Computed values

- Ba<sub>8</sub>IrPdPt<sub>2</sub> (Cmmm, orthorhombic): DFT-r2SCAN G-modulus 11.2 GPa, E-modulus 29.3 GPa, ν 0.30, ρ 5.73 g/cm³, incompressibility K 24.8 GPa, A<sub>U</sub> 0.18
- Hf6Zn23Si (Fm-3m): DFT-r2SCAN G-modulus 65.7 GPa, E-modulus 166 GPa, ν 0.27, ρ 9.52 g/cm³, incompressibility K 118 GPa, A<sub>U</sub> 0.27
- Zr<sub>2</sub>Pt<sub>3</sub>CuSi<sub>4</sub> (P-4m2, tetragonal): DFT-r2SCAN G-modulus 79.1 GPa, E-modulus 208 GPa, ν 0.31, ρ 9.95 g/cm³, incompressibility K 185 GPa, A<sub>U</sub> 0.12
- Sc<sub>3</sub>ZrCo<sub>4</sub> (P4/mmm, tetragonal): DFT-r2SCAN G-modulus 69.8 GPa, E-modulus 173 GPa, ν 0.24, ρ 6.09 g/cm³, incompressibility K 111 GPa, A<sub>U</sub> 0.04
- TiFe<sub>2</sub>Pt<sub>8</sub> (C2/m, monoclinic): DFT-r2SCAN G-modulus 81.6 GPa, E-modulus 220 GPa, ν 0.35, ρ 17.5 g/cm³, incompressibility K 236 GPa, A<sub>U</sub> 0.69
- C<sub>12</sub>H<sub>10</sub>Cl<sub>2</sub>HgN<sub>2</sub>O<sub>4</sub> (P-1, triclinic): r2SCAN+rVV10 G-modulus 6.6 GPa, E-modulus 17.5 GPa, ν 0.34, ρ 2.55 g/cm³, incompressibility K 14.8 GPa, A<sub>U</sub> 5.9
- La<sub>3</sub>TiAs<sub>5</sub> (P6<sub>3</sub>/mcm, hexagonal): DFT-r2SCAN G-modulus 40.8 GPa, E-modulus 103 GPa, ν 0.27, ρ 6.62 g/cm³, incompressibility K 73.3 GPa, A<sub>U</sub> 0.05
- MnFeCoSb (F-43m, cubic): DFT-r2SCAN G-modulus 96.8 GPa, E-modulus 247 GPa, ν 0.28, ρ 9.26 g/cm³, incompressibility K 184 GPa, A<sub>U</sub> 0.52
- MgWO<sub>3</sub>(TeO<sub>3</sub>) (R3, rhombohedral): r2SCAN+rVV10 G-modulus 32.9 GPa, E-modulus 80.1 GPa, ν 0.22, ρ 5.76 g/cm³, incompressibility K 43.2 GPa, A<sub>U</sub> 1.6
- Y<sub>2</sub>Ni<sub>3</sub>CuAl<sub>4</sub> (P-4m2, tetragonal): DFT-r2SCAN G-modulus 26.7 GPa, E-modulus 74.1 GPa, ν 0.39, ρ 5.30 g/cm³, incompressibility K 112 GPa, A<sub>U</sub> 0.77
- Mg<sub>6</sub>CuIn (I4/mmm, tetragonal): DFT-r2SCAN G-modulus 17.4 GPa, E-modulus 46.3 GPa, ν 0.33, ρ 3.25 g/cm³, incompressibility K 46.2 GPa, A<sub>U</sub> 4.1
- NaNiIO<sub>6</sub> (P312, trigonal): DFT-r2SCAN G-modulus 40.6 GPa, E-modulus 102 GPa, ν 0.26, ρ 4.62 g/cm³, incompressibility K 50.9 GPa, A<sub>U</sub> 3.5
- Fe<sub>3</sub>Ge (Pm-3n, cubic): DFT-r2SCAN G-modulus 69.6 GPa, E-modulus 183 GPa, ν 0.31, ρ 8.04 g/cm³, incompressibility K 163 GPa, A<sub>U</sub> 2.4
- MnV<sub>4</sub>O<sub>12</sub> (P1, triclinic): r2SCAN+U G-modulus 44.0 GPa, E-modulus 113 GPa, ν 0.29, ρ 4.05 g/cm³, incompressibility K 87.7 GPa, A<sub>U</sub> 1.7
- Cs2Ag2ZrTe4 (C222): r2SCAN+rVV10 G-modulus 12.8 GPa, E-modulus 32.3 GPa, ν 0.26, ρ 5.52 g/cm³, incompressibility K 22.5 GPa, A<sub>U</sub> 0.26
- HfTiSnC (P63mc): DFT-r2SCAN G-modulus 96.3 GPa, E-modulus 236 GPa, ν 0.23, ρ 9.19 g/cm³, incompressibility K 145 GPa, A<sub>U</sub> 0.00
- MgMnSnF<sub>6</sub> (P312, trigonal): r2SCAN+U G-modulus 22.1 GPa, E-modulus 60.0 GPa, ν 0.36, ρ 4.03 g/cm³, incompressibility K 67.1 GPa, A<sub>U</sub> 1.3
- La<sub>2</sub>AgZn (P4/mmm, tetragonal): DFT-r2SCAN G-modulus 20.9 GPa, E-modulus 55.2 GPa, ν 0.32, ρ 6.92 g/cm³, incompressibility K 49.7 GPa, A<sub>U</sub> 1.0
- Ba2Mg6Sn3 (P-62m): DFT-r2SCAN G-modulus 26.8 GPa, E-modulus 64.6 GPa, ν 0.21, ρ 3.94 g/cm³, incompressibility K 36.7 GPa, A<sub>U</sub> 0.05
- Ni2TaAl (Fm-3m): DFT-r2SCAN G-modulus 66.7 GPa, E-modulus 181 GPa, ν 0.36, ρ 10.3 g/cm³, incompressibility K 211 GPa, A<sub>U</sub> 1.5
- Ca<sub>3</sub>Co<sub>2</sub>O<sub>6</sub> (C2/c, monoclinic): r2SCAN+U G-modulus 68.2 GPa, E-modulus 177 GPa, ν 0.29, ρ 4.52 g/cm³, incompressibility K 143 GPa, A<sub>U</sub> 0.54 [lab value: Ca3Co2O6 (R-3c): bulk modulus 154 GPa (powder, 295 K, synchrotron XRD in a diamond anvil cell to 32 GPa)]
- Ba3FeSb2O6 (C2/m): r2SCAN+U G-modulus 45.5 GPa, E-modulus 114 GPa, ν 0.25, ρ 6.42 g/cm³, incompressibility K 76.8 GPa, A<sub>U</sub> 0.39
- ZnSnAsP (I2<sub>1</sub>2<sub>1</sub>2<sub>1</sub>, orthorhombic): DFT-r2SCAN G-modulus 39.3 GPa, E-modulus 98.9 GPa, ν 0.26, ρ 5.04 g/cm³, incompressibility K 67.7 GPa, A<sub>U</sub> 0.56
- Mg<sub>2</sub>RhGeSi (C2/m, monoclinic): DFT-r2SCAN G-modulus 45.7 GPa, E-modulus 118 GPa, ν 0.30, ρ 4.91 g/cm³, incompressibility K 95.8 GPa, A<sub>U</sub> 0.43
- Hf<sub>6</sub>MoPt (I4/mmm, tetragonal): DFT-r2SCAN G-modulus 56.8 GPa, E-modulus 149 GPa, ν 0.31, ρ 14.1 g/cm³, incompressibility K 128 GPa, A<sub>U</sub> 0.36
- SrCd<sub>2</sub>As<sub>2</sub> (P-3m1, trigonal): r2SCAN+rVV10 G-modulus 32.6 GPa, E-modulus 81.7 GPa, ν 0.25, ρ 6.04 g/cm³, incompressibility K 55.0 GPa, A<sub>U</sub> 0.13
- SrPt3Si2 (P6/mmm): DFT-r2SCAN G-modulus 40.4 GPa, E-modulus 111 GPa, ν 0.38, ρ 11.5 g/cm³, incompressibility K 143 GPa, A<sub>U</sub> 1.8
- VP (I4<sub>1</sub>md, tetragonal): DFT-r2SCAN G-modulus 119 GPa, E-modulus 295 GPa, ν 0.24, ρ 5.16 g/cm³, incompressibility K 185 GPa, A<sub>U</sub> 0.46 [lab value: VP (P63/mmc): density 4.993 g/cm³ (X-ray)]
- ZrNi<sub>4</sub>Ir (F-43m, cubic): DFT-r2SCAN G-modulus 112 GPa, E-modulus 289 GPa, ν 0.29, ρ 11.4 g/cm³, incompressibility K 227 GPa, A<sub>U</sub> 0.01
- VRh<sub>6</sub>Sb (P4/mmm, tetragonal): DFT-r2SCAN G-modulus 126 GPa, E-modulus 323 GPa, ν 0.28, ρ 11.5 g/cm³, incompressibility K 246 GPa, A<sub>U</sub> 0.24
- BaScS2F (P4/mmm): DFT-r2SCAN G-modulus 48.2 GPa, E-modulus 119 GPa, ν 0.24, ρ 4.07 g/cm³, incompressibility K 75.8 GPa, A<sub>U</sub> 0.14
- Zn<sub>2</sub>(SeO<sub>3</sub>)F<sub>2</sub> (Pnma, orthorhombic): DFT-r2SCAN G-modulus 40.5 GPa, E-modulus 104 GPa, ν 0.29, ρ 5.11 g/cm³, incompressibility K 80.3 GPa, A<sub>U</sub> 0.18